Q: What does MACE-MPA-0 (machine-learned potential) give for chalcopyrite CuAlS2?
A: The formation enthalpy is -0.8 eV/atom.

Q: What does GGA-PBEsol give for Ni12AlGeSi2 (I4/mmm) (remark: doubtful: it includes the strain energy of another functional's geometry)?
A: The formation enthalpy is -0.4 eV/atom.

Q: What does PET-OMat-S (machine-learned potential) give for ZrPtSe4 (P2/m) (remark: doubtful: it includes the strain energy of another functional's geometry)?
A: The formation enthalpy is -0.7 eV/atom.

Task: estimate the PET-OMAD-S (machine-learned potential) result for ScHfRu2 (P4/mmm).
Answer: formation enthalpy -0.7 eV/atom

Q: What does LAK give for HfZrTi2O8 (P1) (remark: doubtful: it includes the strain energy of another functional's geometry)?
A: The formation enthalpy is -3.6 eV/atom.

Q: What does GGA-PBE give for K5Ca2P3 (I4/mmm)?
A: The formation enthalpy is -0.5 eV/atom.

Q: What does GGA-PBEsol give for Ni3O4 (Fd-3m) (remark: doubtful: it includes the strain energy of another functional's geometry)?
A: The formation enthalpy is -0.9 eV/atom.

Q: What does GGA-PBE give for an isolated sheet of Ga3Te2Se?
A: The formation enthalpy is -0.4 eV/atom.

Task: estimate the revPBE+D3(BJ) result for an isolated sheet of InAlS3 (Cm) (1 layer thick) (remark: doubtful: it includes the strain energy of another functional's geometry).
Answer: formation enthalpy -0.9 eV/atom

Q: What does r²SCAN+D4 give for alpha-Al2O3 (R-3c) (remark: doubtful: it includes the strain energy of another functional's geometry)?
A: The formation enthalpy is -3.4 eV/atom.
In the lab, it shows a formation enthalpy of -1675.7 kJ/mol (corundum, single crystal, 298.15 K, combustion calorimetry).

Task: estimate the GGA-PBE result for GeSiO4 (C2).
Answer: formation enthalpy -2.2 eV/atom

Q: What does GGA-PBE give for Hf2SiSn (P2_1/m) (remark: doubtful: it includes the strain energy of another functional's geometry)?
A: The formation enthalpy is -0.5 eV/atom.

Task: estimate the GGA-PBEsol result for CuZnS4 (P2_1/c).
Answer: formation enthalpy -0.3 eV/atom

Task: estimate the PET-OMAD-S (machine-learned potential) result for SnPbPCl (P2/m).
Answer: formation enthalpy -0.4 eV/atom

Q: What does GGA-PBE give for Sc5InN6 (C2/m) (remark: doubtful: it includes the strain energy of another functional's geometry)?
A: The formation enthalpy is -1.5 eV/atom.

Task: estimate the rev-vdW-DF2 result for an isolated sheet of Fe2AsCl (P4mm) (1 layer thick).
Answer: formation enthalpy 0.0 eV/atom

Task: estimate the MACE-MPA-0 (machine-learned potential) result for Sn3CSi20 (P3m1).
Answer: formation enthalpy 0.1 eV/atom

Q: What does r²SCAN give for ThSiO4 (I4_1/amd)?
A: The formation enthalpy is -3.6 eV/atom.
In the lab, it shows a formation enthalpy of -2118 kJ/mol (by oxide melt solution calorimetry).

Task: estimate the r²SCAN+rVV10 result for alpha-quartz-type BeF2 (remark: doubtful: it includes the strain energy of another functional's geometry).
Answer: formation enthalpy -3.5 eV/atom
Experiment gives it a formation enthalpy of -1026.8 kJ/mol (quartz type, 298 K).

Task: estimate the PET-OMAD-S (machine-learned potential) result for an isolated sheet of HfSn3S4Se2Te2.
Answer: formation enthalpy -0.5 eV/atom

Q: What does GGA-PBEsol give for Pb5Sn2S4Se3 (Imm2)?
A: The formation enthalpy is -0.5 eV/atom.

Task: estimate the GGA-PBEsol result for NaAg2Cu3Cl6 (P31m).
Answer: formation enthalpy -0.6 eV/atom

Task: estimate the r²SCAN result for Pt4Ni4Ge3Si5 (Pm).
Answer: formation enthalpy -0.5 eV/atom

Q: What does GGA-PBEsol give for Si3GeO8 (C2)?
A: The formation enthalpy is -2.5 eV/atom.